Simulation summary

Q: What does r²SCAN give for Cu<sub>2</sub>Ga<sub>2</sub>SeTe<sub>3</sub> in C2, monoclinic (-3.6% (001) biaxial strain)?
A: The calculated bandgap is 0.8 eV.

Q: What does GGA-PBEsol give for AlIn<sub>3</sub>NP<sub>3</sub> in Cm, monoclinic (shear strain of +3.6% between the [100] and [010] directions)?
A: The frequency of the lowest Γ-point optical mode (negative values denote imaginary frequencies) is 51.98 cm-1.

Q: What does GGA-PBEsol give for BaInSi<sub>2</sub>Ge in Imm2, orthorhombic (with the lattice vectors of BaInGa<sub>2</sub>Ge)?
A: The N(E) within ~0.2 eV of E<sub>F</sub> is 0.486 states/eV per atom, the orientationally averaged unscreened plasma frequency is 4.286 eV and the ρ<sub>0λ</sub> averaged over transport directions is 16.45 10⁻¹⁶ Ω m².

Measurements on BaTe3 (P-421m) find a = 7.915, c = 4.43 Å.
Task: estimate the GGA-PBEsol result for BaTe<sub>3</sub> in P-42<sub>1</sub>m, tetragonal.
Answer: cell parameter a 7.872 Å, c 4.259 Å, calculated density 6.545 g/cm³ and mean distance to the closest neighbouring atom 3.072 Å

Q: What does revTPSS give for Y3Sb2Se in C2/m?
A: The N(E) within ~0.4 eV of E<sub>F</sub> is 0.316 states/eV per atom.

Task: estimate the HISS result for ZrTaRu<sub>2</sub> in P4/mmm, tetragonal.
Answer: mean atomic volume 16 A^3/atom

Q: What does AM05 give for Ra4SrO5 in I4/m?
A: The directional harmonic mean hole mass ⟨1/m<sub>h</sub>*⟩⁻¹ is 0.905 m_0.

Q: What does r²SCAN give for B2PAs in P-4m2 (at 16 GPa)?
A: The frequency of the lowest Γ-point optical mode (negative values denote imaginary frequencies) is 258.7 cm-1, the mean high-frequency relative permittivity is 8.973 and the static refractive index n(0) averaged over directions is 2.995.

Task: estimate the WC result for Ta4GaInC2 in P-6m2 (on the lattice of Ta4GaAlC2).
Answer: N(E) within ~0.2 eV of E<sub>F</sub> 0.385 states/eV per atom

Task: estimate the mBEEF result for FrYSe2 in R-3m (+1.6% uniaxial strain along [11-20]).
Answer: mean atomic volume 34 A^3/atom

Task: estimate the r²SCAN result for Ba<sub>2</sub>Ga<sub>2</sub>O<sub>5</sub> in Imma, orthorhombic.
Answer: mean atomic volume 14 A^3/atom

Q: What does PBEsol on HSE06 bands+SOC give for Sc<sub>3</sub>AlN<sub>4</sub> in R-3m, rhombohedral?
A: The mobility of holes parallel to the basal plane at room temperature is 305.5 cm² V⁻¹ s⁻¹, the hole mobility μ<sub>h</sub> along [001] at room temperature is 671.1 cm² V⁻¹ s⁻¹, the hole mobility at room temperature averaged over directions in the strained plane is 305.5 cm² V⁻¹ s⁻¹ and the hole drift mobility perpendicular to the plane of strain (T = 300 K) is 671.1 cm² V⁻¹ s⁻¹.

Task: estimate the GGA-PBEsol result for LaNi<sub>2</sub>Sn in R-3m, rhombohedral.
Answer: frequency of the lowest Γ-point optical mode (negative values denote imaginary frequencies) 77.02 cm-1, e-ph resistivity at room temperature (I ∥ ab) 23.69 μΩ cm, c-axis electron-phonon resistivity at room temperature 68.33 μΩ cm, electron-phonon coupling constant λ 0.543 and electron mean free path at room temperature 4.312 nm

Q: What does r²SCAN+D3(BJ) give for TaBiO<sub>5</sub> in P4/n, tetragonal?
A: The enthalpy of formation is -1.8 eV atom⁻¹.

Q: What does optB88-vdW give for LaPd<sub>2</sub>Ga in R-3m, rhombohedral?
A: The enthalpy of formation is -0.8 eV atom⁻¹.

Q: What does HSE03 give for CoPd<sub>5</sub> in P-62m, hexagonal?
A: The calculated bandgap is 0.0 eV.

Q: What does r²SCAN give for InAlS2 in P-1?
A: The enthalpy of formation is -1.0 eV atom⁻¹.

Task: estimate the r²SCAN+rVV10+SOC result for Ca2CuZn6 in P-3m1.
Answer: calculated bandgap 0.0 eV

Task: estimate the CAM-B3LYP result for NaZnSb in F-43m, cubic.
Answer: calculated bandgap 3.0 eV

Task: estimate the MACE-MPA-0 (machine-learned potential) result for Sn2Mn2S3Te in Pm (remark: without LO-TO splitting).
Answer: maximum zone-center phonon frequency (no LO-TO splitting) 296 cm-1

Q: What does BEEF-vdW give for BaCu<sub>2</sub>P<sub>4</sub> in I4/mmm, tetragonal?
A: The enthalpy of formation is -0.4 eV atom⁻¹.

Task: estimate the GGA-PBEsol result for Cu<sub>2</sub>CdSnTe<sub>4</sub> in I-42m, tetragonal (+1.6% strain applied along the [001] axis).
Answer: mean atomic volume 30 A^3/atom

When CrP (Pnma) is measured, the volume is 12.47 Å³/atom (diffraction).
Q: What does SevenNet-l3i5 (machine-learned potential) give for CrP in Cmcm, orthorhombic?
A: The mean atomic volume is 12 A^3/atom.

Task: estimate the PBEsol+DMFT result for RuB in P-6m2, hexagonal (-2% (10-10) biaxial strain).
Answer: largest lasting magnetic moment of any d shell in the paramagnetic regime 0.072 μB, largest unscreened (instantaneous) d-shell local moment 1.503 μB and quasiparticle mass enhancement 1.122

Q: What does HSE give for GaAl2SbP2 in Cm?
A: The calculated minimum direct energy gap is 1.440 eV.

Q: What does SevenNet-0 (machine-learned potential) give for Rb<sub>2</sub>AuCuSe<sub>2</sub> in C2/m, monoclinic (-1% strain applied along the [001] axis)?
A: The mean atomic volume is 35 A^3/atom.

Q: What does GGA-PBEsol give for AgIr<sub>2</sub>CuAl<sub>4</sub> in P4mm, tetragonal?
A: The enthalpy of formation is -0.5 eV atom⁻¹.

Q: What does HISS give for B<sub>6</sub>Ge in R-3m, rhombohedral?
A: The bulk modulus is 178 GPa.

Task: estimate the SG4 result for Zr<sub>3</sub>HfCN<sub>3</sub> in I4mm, tetragonal.
Answer: mean atomic volume 12 A^3/atom

Task: estimate the GGA-PBEsol result for TaZnGaGe in I-4m2, tetragonal.
Answer: N(E) within ~0.2 eV of E<sub>F</sub> 0.393 states/eV per atom, average electron speed at the Fermi level 4.470 10⁵ m/s, Hill-averaged shear modulus G<sub>H</sub> 76.47 GPa, E<sub>VRH</sub> 194.6 GPa, stiffness matrix element C11 237.0 GPa and stiffness matrix element C12 145.2 GPa

Task: estimate the MACE-MPA-0 (machine-learned potential) result for eta-Ti<sub>3</sub>N<sub>2</sub> (P = 5 GPa).
Answer: frequency of the lowest Γ-point optical mode (negative values denote imaginary frequencies) 161.9 cm-1

Task: estimate the vdW-DF-cx result for V<sub>2</sub>CP<sub>2</sub> in C2/m, monoclinic.
Answer: mean atomic volume 12 A^3/atom